{"compound": "ordered In₀.₄Ga₀.₂Al₀.₄P", "space_group": "Cm, #8", "method": "GFN1-xTB (tight binding)", "volume per atom [Å³/atom]": 23.3}
{"compound": "Ba2PbSnO6", "space_group": "P4/mmm", "method": "revPBE+D3(BJ)", "remark": "doubtful", "near-Fermi-level density of states (DOS, window half-width ≈ 0.2 eV) [states/eV per atom]": 0.073}
{"compound": "NbTaO₅", "space_group": "I4mm, #107", "system": "4 GPa", "method": "GGA-PBEsol", "a [Å]": 5.218, "lattice constant c [Å]": 9.418, "density ρ [g cm⁻³]": 4.582, "avg. NN distance rNN [Å]": 1.887, "minimum first-shell distance around O [Å]": 1.863, "distance from oxygen to the furthest atom in its first coordination sphere [Å]": 1.913}
{"compound": "RuBiO₃", "space_group": "R3c, #161", "method": "DFT-LDA", "theoretical band gap [eV]": 0.00}
{"compound": "zinc-blende ZnS", "space_group": "F4̄3m, #216", "system": "biaxially strained by +2.4% in the (001) plane", "method": "Stillinger-Weber (force field)", "E(ε) − E(0) [meV atom⁻¹]": 5.820, "mean in-plane stress σ∥ (positive = tensile) [GPa]": 2.023}
{"compound": "CaZrO3", "space_group": "Cm", "method": "GLLB-SC", "remark": "doubtful", "conduction-band effective mass [m0]": 1.40}
{"compound": "Al₂RhTi", "space_group": "Pmc2₁, #26", "method": "GGA-PBEsol", "volume per atom [Å³/atom]": 14.6}
{"compound": "Al₂Ga₄SbPAs₄", "space_group": "C2, #5", "system": "biaxially strained by -1% in the (001) plane", "method": "GFN1-xTB (tight binding)", "E(ε) − E(0) [meV atom⁻¹]": 1.258, "mean in-plane stress σ∥ (positive = tensile) [GPa]": -0.866}
{"compound": "beta-quartz GeO2", "space_group": "P6222", "method": "AM05", "remark": "doubtful: it includes the strain energy of another functional's geometry", "E_form [eV/atom]": -1.54, "measured": "GeO2 (phase not stated): formation enthalpy = -580 kJ/mol, or -2 eV/atom (298 K)"}
{"compound": "Co₇Mn", "space_group": "P4/mmm, #123", "system": "+1.5% [100] uniaxial strain", "method": "PET-OMat-S (machine-learned potential)", "volume per atom [Å³/atom]": 11.1}
{"compound": "AlGaInN₃", "space_group": "P3m1, #156", "method": "GW (G₀W₀@PBE)", "theoretical band gap [eV]": 1.46}
{"compound": "MoVO₅", "space_group": "P4/n, #85", "system": "applied [001]–[110] shear of +3.6%", "method": "DFT-LDA", "near-Fermi-level density of states (DOS, window half-width ≈ 0.4 eV) [states/eV per atom]": 0.234, "spin polarisation of the electronic states near the Fermi level [%]": 24.77, "largest local spin magnetic moment μ_spin [Bohr magnetons]": 0.601, "measured": "unstrained MoVO5 (P4/n): ordered moment = 0.41 μB (for V, 2 K, neutron powder diffraction)"}
{"compound": "NbRuO₄", "space_group": "Cmmm, #65", "method": "r²SCAN", "net magnetization [μ_B/atom]": 0.00}
{"compound": "Nb₂SrBa₃O₉", "space_group": "P6₃/mmc, #194", "system": "biaxially strained by -2.25% in the (0001) plane", "method": "GGA-PBE", "volume per atom [Å³/atom]": 16.6, "measured": "unstrained Nb2SrBa3O9 (P63/mmc): volume = 16.33 Å³/atom (diffraction)"}
{"compound": "Cd₂AsI", "space_group": "P3m1, #156", "method": "PET-OMat-S (machine-learned potential)", "GH [GPa]": 5.27, "VRH-averaged elastic modulus E [GPa]": 15.09, "single-crystal elastic constant C11 [GPa]": 49.77, "single-crystal elastic constant C12 [GPa]": 29.06, "single-crystal elastic constant C13 [GPa]": 25.24, "single-crystal elastic constant C33 [GPa]": 68.15}
{"compound": "Al₂CuNi", "space_group": "R3m, #160", "system": "lattice parameters set to AgCuAl₂ values", "method": "AM05", "remark": "doubtful", "mean Fermi speed [10⁵ m/s]": 4.847}